1. SiGeO4 (Cmmm), neutral Ge-on-Si antisite, 24-atom cell, from the pure elements: MACE-MPA-0+D3(BJ) (machine-learned potential) defect formation energy 3.09 eV
2. ZnCdMgO3 (P3m1, trigonal), neutral Zn_Mg center, 24-atom host supercell: r²SCAN+rVV10 computed widest gap near the Fermi level 1.034 eV, computed gap between filled and empty levels 1.034 eV
3. 211 MAX phase AlZr2C, S_C center, 1-in-8 replacement: TPSS (remark: doubtful: it includes the strain energy of another functional's geometry) substitution energy -0.59 eV
4. Zn4Cd2S3Te3 (Cm, monoclinic): r2SCAN meta-GGA volume 25.7 Å³ per atom
5. ZrN (P63/mmc, hexagonal), (10-10) surface, 5.5 Å slab: DFT-LDA density of states within about 0.2 eV of the Fermi level 0.469 states/eV per atom
6. TiGeSi, (001)-oriented film, thickness ≈ 9 Å, indices referred to the ordered cell, Pd substituted for the outermost Ge: BLYP density of states within about 0.2 eV of the Fermi level 0.663 states/eV per atom
7. Ti2HfN3 (I4/mmm, tetragonal), Mo_Hf center, 1-in-5 replacement: DFT (PBEsol) density of states within about 0.4 eV of the Fermi level 0.391 states/eV per atom
8. stishovite (SiO2): DFT-LDA computed smallest direct gap 5.540 eV [observed: optical gap 8.75 eV (single crystal, 290 K, optical absorption threshold)]
9. Pt2SSe3 (P3m1): optB88-vdW density of states within about 0.4 eV of the Fermi level 0.228 states/eV per atom
10. BiSb3S3Te3, isolated sheet: HSE06@PBE computed widest gap near the Fermi level 1.135 eV, computed gap between filled and empty levels 1.135 eV
11. Cd5STe4 (R3m, rhombohedral), (11-20) surface, 4.6 Å slab: PET-OMat-S (machine-learned potential) surface energy 0.15 J/m²
12. Fe3Mn2 (C2/m, monoclinic): MACE-MPA-0 (machine-learned potential) energy of formation 0.06 eV per atom
13. AlSc4N5 (Immm, orthorhombic): PET-OMAD-S (machine-learned potential) shear modulus (Hill average) 159.2 GPa, Young's modulus (Hill average) 381.3 GPa, Poisson's ratio (Hill average) 0.197, longitudinal speed of sound in a polycrystal 9.874 km/s, transverse speed of sound in a polycrystal 6.064 km/s, elastic Debye temperature 906.6 K
14. WSTe (R3m), sheet, 1 layer: DFT-LDA computed smallest direct gap 1.668 eV
15. In3Se2S (Cm, monoclinic), isolated sheet, 1 monolayer: PBE+D3(BJ) electron affinity 4.40 eV
16. paraguanajuatite (Bi2Se3): HSE06+D4 computed widest gap near the Fermi level 0.571 eV, computed gap between filled and empty levels 0.571 eV [observed: band gap 0.28 eV (tetradymite type)]
17. AsPN2F4 (Cm, monoclinic), C_N center (site 1 of 2), 1-in-6 replacement: DFT-LDA net spin moment of the cell 1 μB, largest spin moment on one atom 0.253 μB
18. FeCrB4 (P-6m2, hexagonal), Mn_Fe center, 1-in-4 replacement: WC density of states within about 0.4 eV of the Fermi level 0.461 states/eV per atom, net spin moment of the cell 0.001 μB, largest spin moment on one atom 0.000 μB
19. MgO, (110) surface, 6.0 Å slab: HSE06@PBE ionization potential 6.05 eV [observed: MgO (Fm-3m): ionisation energy 6.7 eV (MIES)]
20. HfSSe (P3m1, trigonal): HSE06@PBE computed band gap 1.37 eV
21. Zr6C2PN (R3, rhombohedral): DFT (PBE) energy of formation -0.93 eV per atom
22. MnO, (001)-oriented film, ≈11 Å thick, Mn → Co substitution at the outermost Mn sites: DFT (PBE) net moment 1.86 μB per atom
23. tetragonal SnO, isolated sheet, 2-layer stack: DFT-LDA ionization potential 4.65 eV [observed: SnO (P4/nmm): ionisation energy 4.65 eV (film, p-type, measured in air, photoelectron spectroscopy in air)]
24. Zn2Mg2TeSe3 (R3m, rhombohedral): MACE-MPA-0 (machine-learned potential) energy of formation -0.86 eV per atom
25. theta-Al2O3: DFT-LDA lattice constant a 11.72 Å, lattice constant b 2.898 Å, lattice constant c 5.597 Å, density 3.674 g/cm³, mean distance to the nearest neighbour 1.780 Å, β of the conventional cell 104.1 ° [observed: a = 11.795, b = 2.91, c = 5.621 Å (powder, diffraction structure refinement, on the paper's own axes), density 3.69 g/cm³ (θ)]
26. orthorhombic SnAg3, Zn_Ag center (site 1 of 2), 1-in-24 replacement: DFT (PBEsol) lattice constant a 4.740 Å, lattice constant b 5.955 Å, lattice constant c 5.138 Å, mean distance from the doped site to its 12 nearest neighbours 2.938 Å, change in volume per atom -0.142 %
27. W2S3Te (P3m1), neutral W vacancy (next to 3 S and 3 Te), 24-atom cell, from the pure elements: PET-OMat-S (machine-learned potential) (remark: doubtful: it includes the strain energy of another functional's geometry) defect formation energy 2.82 eV
28. Si5C7 (P1, triclinic): PET-MAD-S 1.6 (machine-learned potential) transverse speed of sound in a polycrystal 6.657 km/s, elastic Debye temperature 1041 K
29. hexagonal LiO: DFT (PBE) computed band gap 2.04 eV [observed: optical gap 3.0 eV (powder, 295 K, UV/Vis diffuse reflectance)]
30. Ge2Sc2Te5 (P-3m1, trigonal), neutral Te_i center, 36-atom host supercell: r²SCAN0 computed gap between filled and empty levels 0.971 eV
31. AgCu3I4 (P-43m, cubic), Te_I center, 25% Te substitution: DFT (PBEsol) lattice constant a 6.026 Å, change in volume per atom -1.582 %
32. Mo2WReP4I4 (Pm, monoclinic): optB88-vdW volume 23.8 Å³ per atom